Computed values

sX-LDA run on HfSi₃C₄ in #38 finished: volume = 11.3 Å³/atom
r2SCAN+rVV10 run on V₃Co₂ in #15 finished: volume = 11.8 Å³/atom
r2SCAN+SOC run on Nb6CuAsP in P-6, -1.2% biaxial strain in the (0001) plane finished: volume = 16.3 Å³/atom
MS-B86bl run on BeZn₃Se₄ in #215, -1.5% uniaxial deformation along [001] finished: volume = 21.5 Å³/atom
r²SCAN run on VNi₂Si in #11, under 10 GPa finished: volume = 11.0 Å³/atom
GGA-PBEsol run on WNi₇ in #187, -1.5% uniaxial deformation along [1-100] finished: volume = 10.9 Å³/atom
GGA-PBEsol run on Pd₂AuTe₆ in #163 finished: volume = 24.3 Å³/atom
HSE run on CaIn₂Sb in #123 finished: volume = 27.3 Å³/atom
optPBE-vdW run on Ag₂Au₃In in #5 finished: volume = 18.9 Å³/atom
GGA-PBEsol run on Mg2RhAl in P63/mmc finished: volume = 17.3 Å³/atom
CHGNet 0.3.0 (machine-learned potential) run on AlAuB₄ in #191, under 12 GPa finished: volume = 9.3 Å³/atom
SevenNet-l3i5 (machine-learned potential) run on Fe₁₀SnGe in #12 finished: volume = 12.5 Å³/atom
r²SCAN run on americium disulfide in #11 (remark: not the ground state) finished: volume = 20.7 Å³/atom
PET-OMAD-S (machine-learned potential) run on HfZrTi₂Nb₄Ge₄ in #38 finished: volume = 17.4 Å³/atom
GGA-PBEsol run on La₆LuSe₈ in #225 finished: volume = 28.5 Å³/atom
HSE run on CsNaCd₂P₂ in #99 finished: volume = 28.2 Å³/atom
HSE06+D3 run on Li₂TiCl₆ in #162 finished: volume = 21.9 Å³/atom
rev-vdW-DF2 run on Pb₃Mg₂S₅ in #160 finished: volume = 25.8 Å³/atom
GGA-PBEsol run on tetragonal strontium zirconium trioxide, under 3 GPa finished: volume = 13.4 Å³/atom; vs measured: SrZrO3 (Pnma) at ambient pressure: volume 13.79 Å³/atom (diffraction)
GGA-PBEsol run on SrLa₂SnO₆ in #146, R3 configuration, 62% heteroatomic pairs (remark: doubtful: a label or description may not fit the structure that was computed) finished: volume = 15.6 Å³/atom
SevenNet-0 (machine-learned potential) run on Cs₂IrCl₂Br₄ in #139 finished: volume = 35.8 Å³/atom
rev-vdW-DF2 run on argentic fluoride in #71, under biaxial strain of +1.5% in the (010) plane finished: volume = 14.5 Å³/atom; vs measured: unstrained AgF2 (Pbca): volume 13.80 Å³/atom (diffraction)
GGA-PBEsol run on LaNiO2 in P4/mmm, +0.8% uniaxial strain along [001] (remark: doubtful) finished: volume = 12.7 Å³/atom
PET-OMAD-S (machine-learned potential) run on NbRu5Al4 in P4/mmm finished: volume = 13.7 Å³/atom